Calculated properties

- InTa<sub>4</sub>Te<sub>6</sub>Se<sub>2</sub> [Imm2]: r2SCAN+rVV10 cell volume per atom 27 Å³ per atom
- CoPt [Cmcm]: r2SCAN meta-GGA cell volume per atom 13 Å³ per atom; vs experimental value: CoPt (P4/mmm): volume = 13.34 Å³/atom (diffraction)
- Sr<sub>3</sub>LaMn<sub>2</sub>Ti<sub>2</sub>O<sub>12</sub> [P1]: r2SCAN+U cell volume per atom 12 Å³ per atom
- Ag<sub>3</sub>Ga<sub>2</sub>Al [Pmmn]: r2SCAN meta-GGA cell volume per atom 17 Å³ per atom
- Ca<sub>3</sub>AuSn<sub>3</sub> [C2/m]: r2SCAN meta-GGA cell volume per atom 28 Å³ per atom
- Fe<sub>5</sub>Al [P4/mmm]: r2SCAN meta-GGA cell volume per atom 12 Å³ per atom
- Y<sub>2</sub>ZnGa<sub>3</sub> [Fmmm]: r2SCAN meta-GGA cell volume per atom 20 Å³ per atom
- Mn<sub>2</sub>Pt<sub>5</sub>Sn [Pbam]: r2SCAN meta-GGA cell volume per atom 16 Å³ per atom
- Zr<sub>2</sub>NiAl [P-1]: r2SCAN meta-GGA cell volume per atom 18 Å³ per atom
- MnRhPdGa [I-4m2]: r2SCAN meta-GGA cell volume per atom 14 Å³ per atom
- C<sub>11</sub>H<sub>12</sub>O<sub>4</sub> [Cc]: r2SCAN+rVV10 cell volume per atom 8 Å³ per atom
- MnPd<sub>8</sub>Zn<sub>2</sub> [C2/m]: r2SCAN meta-GGA cell volume per atom 15 Å³ per atom
- KNb<sub>3</sub>O<sub>8</sub> [Cmcm]: r2SCAN meta-GGA cell volume per atom 15 Å³ per atom; vs experimental value: volume = 14.91 Å³/atom (diffraction)
- Y<sub>4</sub>RhCu<sub>2</sub>Zn [R-3m]: r2SCAN meta-GGA cell volume per atom 21 Å³ per atom
- Cr<sub>2</sub>ZrSe<sub>4</sub> [C2/m]: r2SCAN meta-GGA cell volume per atom 22 Å³ per atom
- Sr<sub>4</sub>Mn<sub>3</sub>O<sub>10</sub> [Cmce]: r2SCAN+U cell volume per atom 13 Å³ per atom; vs experimental value: volume = 12.58 Å³/atom (293 K, diffraction)
- Na<sub>4</sub>TbY<sub>3</sub>Te<sub>8</sub> [R-3m]: r2SCAN+rVV10 cell volume per atom 31 Å³ per atom
- C<sub>14</sub>H<sub>16</sub>FeN<sub>2</sub>O<sub>6</sub> [P2<sub>1</sub>/c]: r2SCAN+rVV10 cell volume per atom 9 Å³ per atom
- KCd<sub>2</sub>F<sub>6</sub> [P-31m]: r2SCAN meta-GGA cell volume per atom 18 Å³ per atom
- Co<sub>2</sub>Pd<sub>8</sub>Pt [C2/m]: r2SCAN meta-GGA cell volume per atom 14 Å³ per atom
- Rh3Zn5 [I4/mmm]: r2SCAN meta-GGA cell volume per atom 13 Å³ per atom
- Na3Ag3CoCl8 [R-3m]: r2SCAN+U cell volume per atom 23 Å³ per atom
- V<sub>13</sub>Al<sub>3</sub> [Amm2]: r2SCAN meta-GGA cell volume per atom 14 Å³ per atom
- BaCa2RhIn [P4/mmm]: r2SCAN meta-GGA cell volume per atom 32 Å³ per atom
- Co<sub>7</sub>B<sub>3</sub> [P6<sub>3</sub>mc]: r2SCAN meta-GGA cell volume per atom 9 Å³ per atom
- La<sub>6</sub>YIn [P4/mmm]: r2SCAN meta-GGA cell volume per atom 35 Å³ per atom
- GeS [P6<sub>3</sub>mc]: r2SCAN+rVV10 cell volume per atom 23 Å³ per atom; vs experimental value: GeS (Pnma): volume = 20.48 Å³/atom (diffraction)
- Tl<sub>3</sub>Tb<sub>2</sub>YS<sub>6</sub> [C2/m]: r2SCAN+rVV10 cell volume per atom 26 Å³ per atom
- CaNi3Al2 [P6/mmm]: r2SCAN meta-GGA cell volume per atom 15 Å³ per atom
- CaAuScS<sub>3</sub> [Cmcm]: r2SCAN meta-GGA cell volume per atom 22 Å³ per atom
- BiPS<sub>4</sub> [Ibca]: r2SCAN+rVV10 cell volume per atom 24 Å³ per atom; vs experimental value: volume = 24.13 Å³/atom (diffraction)
- Li4Ni5O10 [P-1]: r2SCAN+U cell volume per atom 9 Å³ per atom